[MACE-MPA-0+D3(BJ) (machine-learned potential)] BiPSTe2 (space group R3m) (remark: without LO-TO splitting): maximum zone-center phonon frequency (no LO-TO splitting) = 250 cm-1
[PBE] TiTa2W2Cr (space group C2/m): ΔEf = -0.06 eV/atom
[PET-OMAD-S (machine-learned potential)] Ga7P2As5 (space group R3m): ΔEf = -0.33 eV/atom
[PW91] Pb2ZrNbO6 (space group P4/mmm), [001] axis strained by +3%, remaining dimensions unchanged: density of states within about 0.2 eV of the Fermi energy = 0.342 states/eV per atom
[PBEsol] Cs2InBiCl6 (space group P4/mmm), +1.5% shear strain between [110] and [001]: ΔE vs. the undeformed cell = 0.001 meV/atom, σ_shear = 0.049 GPa
[PBEsol] P2Se5 (space group Fdd2), biaxially strained by +1.2% in the (100) plane: calculated lowest direct band-gap energy E_dir = 0.537 eV
[PET-OMat-S (machine-learned potential)] VMnB4 (space group Pmmm): volume per atom = 7.7 Å^3/atom
[PBE] CdMnSe2 (space group P-3m1) (remark: not the ground state): magnetic moment per atom = 1.25 μB per atom
[PBEsol] NiCo2B (space group Pnma), biaxially strained by +1.5% in the (001) plane: magnetic moment per atom = 0.62 μB per atom
[PBEsol] tetragonal BaTiO3 (space group P4mm), -1% uniaxial strain along [001]: volume per atom = 12.7 Å^3/atom; vs lab value: unstrained BaTiO3 (P4mm): volume 12.85 Å³/atom (diffraction)
[PET-OMAD-S (machine-learned potential)] Ta2Nb2CN3 (space group I4/mmm), biaxially strained by +3% in the (001) plane: ΔE vs. the undeformed cell = 38.21 meV/atom, average in-plane normal stress (+ tensile, − compressive) = 17.53 GPa
[MACE-MPA-0 (machine-learned potential)] NbWCo6 (space group P-6m2): volume per atom = 11.9 Å^3/atom
[MACE-MPA-0 (machine-learned potential)] B2 MgY (space group Pm-3m): K0 = 43 GPa; vs lab value: bulk modulus 42 GPa (Voigt average from measured stiffnesses)
[vdW-DF-C09] low-temperature Ni3Sn2: calculated Eg = 0.00 eV
[SCAN] TiVGe4 (space group F222): density of states within about 0.2 eV of the Fermi energy = 0.441 states/eV per atom
[MACE-MPA-0 (machine-learned potential)] WHf2SiO8 (space group P3m1), at 2 gigapascals: volume per atom = 25.4 Å^3/atom
[r2SCAN] Mg10TlIn (space group C2), -2.4% biaxial strain in the (001) plane: volume per atom = 21.9 Å^3/atom
[PBEsol] RbFePBr (space group Cc) (remark: doubtful): volume per atom = 26.4 Å^3/atom
[PBEsol] TaNb3As2P2 (space group Cm), biaxially strained by +2.25% in the (010) plane: volume per atom = 16.7 Å^3/atom
[PBE0] TiSi2O6 (space group C2), -0.8% biaxial strain in the (001) plane: calculated Eg = 6.85 eV
[PBEsol] TiSiO4 (space group P63mc): calculated Eg = 3.99 eV
[PET-OMAD-S (machine-learned potential)] TiRh (space group P4/mmm), -3% biaxial strain in (110), no Poisson relaxation: ΔE vs. the undeformed cell = 36.46 meV/atom, average in-plane normal stress (+ tensile, − compressive) = -14.52 GPa
[PET-OMat-S (machine-learned potential)] Mn2NiCuSb2 (space group R3m): ΔEf = -0.07 eV/atom
[revPBE] LuTaO4 (space group P-4m2), at 6 gigapascals: calculated lowest direct band-gap energy E_dir = 2.592 eV
[PW91] WMoN3F3 (space group Cm), biaxially strained by +1.2% in the (100) plane: density of states within about 0.2 eV of the Fermi energy = 0.391 states/eV per atom
[SevenNet-0 (machine-learned potential)] 51R-SiC (space group R3m), biaxially strained by +2% in the (0001) plane: volume per atom = 10.8 Å^3/atom; vs lab value: unstrained SiC (51-layer polytype, R3m): volume 10.34 Å³/atom (diffraction)
[PBEsol] Ti3VO8 (space group C222), under uniaxial strain of -3% in the [100] direction: magnetic moment per atom = 0.08 μB per atom
[WC] CuCdZn2O4 (space group Amm2): magnetic moment per atom = 0.00 μB per atom
[PET-OMat-S (machine-learned potential)] LaBiFe2O6 (space group R3), biaxially strained by -0.8% in the (0001) plane: ΔE vs. the undeformed cell = 1.604 meV/atom, average in-plane normal stress (+ tensile, − compressive) = -2.538 GPa
[PBEsol] GeBiSbS4 (space group I-4m2), at 6 gigapascals: volume per atom = 21.3 Å^3/atom
[PET-OMat-S+D3(BJ) (machine-learned potential)] Al2NP (space group R3m), -1% biaxial strain in the (11-20) plane: ΔE vs. the undeformed cell = 2.327 meV/atom, average in-plane normal stress (+ tensile, − compressive) = -2.608 GPa
[MACE-MPA-0 (machine-learned potential)] SnZrO3 (space group Pm-3m): volume per atom = 14.7 Å^3/atom